First-principles data

formula & space group & case & functional & result & experiment \\
\hline
galena (PbS) & - & +3% (001) biaxial strain & PBEsol & V/N 27.1 Å3/atom & unstrained PbS (Fm-3m): volume 25.91 Å³/atom (150 K, diffraction) \\
TaNbN2 & P-6m2 & - & PBEsol & V/N 10.6 Å3/atom & - \\
Ga$_3$P$_2$Sb & I-4m2 & - & PBEsol & V/N 22.7 Å3/atom & - \\
TaWMo2 & P2/m & - & PBEsol & bulk modulus 274 GPa & - \\
HfMoC & P3m1 & - & r2SCAN & min. optical phonon freq. at Γ (imag. as negative) 123.8 cm-1 & - \\
CdAlGaS$_4$ & I-4 & - & PET-OMAD-S (machine-learned potential) & stiffness matrix element C44 32.30 GPa; frequency of the highest optical mode at Γ in the computed cell 439.1 cm-1; ΔE$_{mix}$ vs. I-4 CdGa$_2$S$_4$ and I-4 CdAl$_2$S$_4$ -0.427 meV per atom; Poisson's ratio from the Hill-averaged bulk and shear moduli 0.262; v$_L$ (polycrystal) 4.462 km/s; v$_t$ (polycrystal) 2.533 km/s & - \\
KYTe2 & R-3m & - & LDA & hole effective mass m$_h$* harmonically averaged over directions 0.298 m₀ & - \\
NiAs-type ScTe & - & - & PBE & DOS near E$_F$ (about ±0.2 eV) 0.809 states/eV per atom; mean magnitude of the group velocity on the Fermi surface 3.086 10⁵ m/s & - \\
LaRhGa3 & I4mm & - & r2SCAN & formation energy from the elements -0.77 eV atom⁻¹ & - \\
KBr & Fm-3m & on the lattice of KI & r2SCAN+rVV10 & computed minimum direct band gap 4.513 eV & unstrained KBr (Fm-3m): band gap 7.4 eV \\
hcp Y & P6$_3$/mmc & under an applied pressure of 1 GPa & PET-OMAD-S (machine-learned potential) & V/N 30.5 Å3/atom & Y (P63/mmc) at ambient pressure: volume 33.79 Å³/atom (diffraction) \\
IrCu & P-6m2 & - & LDA & in-plane ρ$_0$ × λ (⊥ c) 5.857 10⁻¹⁶ Ω m²; product of resistivity and electron mean free path along the c direction 7.688 10⁻¹⁶ Ω m² & - \\